Calculated properties

Q: What does SCAN give for zinc-blende BeTe?
A: The lattice constant a is 5.646 Å.
As measured, it has a = 5.61 Å (sphalerite).

Q: What does optB86b-vdW give for chromium nitride (Cr₂N) [P3̄1m]?
A: The lattice constant a is 4.752 Å and the lattice constant c is 4.376 Å.
Measurements on Cr2N (P-31m) find a = 4.805, c = 4.479 Å (hexagonal close-packed, N superlattice, N-rich end of homogeneity range).

Task: estimate the HSEsol result for hcp Hf.
Answer: lattice constant a 3.189 Å and lattice constant c 5.024 Å
When it is measured, a = 3.188, c = 5.042 Å (α, hcp, 273 K).

Task: estimate the r2SCAN result for pyrochlore Nd₂Zr₂O₇.
Answer: lattice constant a 10.709 Å
Experiment gives it a = 10.678 Å (pyrochlore).

Task: estimate the rVV10 result for A15 Ti3Ir [Pm-3n].
Answer: lattice constant a 5.040 Å
As measured, it has a = 5.008 Å (A15).

Task: estimate the PBE result for vanadium chloride (VCl₃) [R3̄].
Answer: lattice constant a 6.248 Å and lattice constant c 20.100 Å
In experiments on it, a = 6.01, c = 17.34 Å (single crystal).

Q: What does rev-vdW-DF2 give for Zr2InC MAX phase [P63/mmc]?
A: The lattice constant a is 3.350 Å and the lattice constant c is 15.000 Å.
In experiments on Zr2InC (P63/mmc), a = 3.34, c = 14.91 Å (MAX phase).

Q: What does revTPSS give for tungsten boride (WB₄) [P6₃/mmc]?
A: The lattice constant a is 2.930 Å and the lattice constant c is 10.970 Å.

Task: estimate the LAK result for V2AlC MAX phase [P63/mmc].
Answer: lattice constant a 2.898 Å and lattice constant c 13.219 Å
When V2AlC (P63/mmc) is measured, a = 2.916, c = 13.13 Å.

Task: estimate the r²SCAN0 result for BaY2ZnO5 [Pnma].
Answer: lattice constant a 12.276 Å, lattice constant b 5.683 Å and lattice constant c 7.044 Å
In the lab, it shows a = 7.07, b = 12.337, c = 5.709 Å (orthorhombic green phase (BaY2CuO5 type), (Pbnm setting, x-ray powder Rietveld refinement, on the paper's own axes).

Task: estimate the PBE result for CsCl-type HfRh.
Answer: lattice constant a 3.274 Å
Experiment gives it a = 3.227 Å (diffraction).

Q: What does r2SCAN give for C14 TiCr₂ [P6₃/mmc]?
A: The lattice constant a is 4.853 Å and the lattice constant c is 7.801 Å.
When it is measured, a = 4.9 Å (hP12).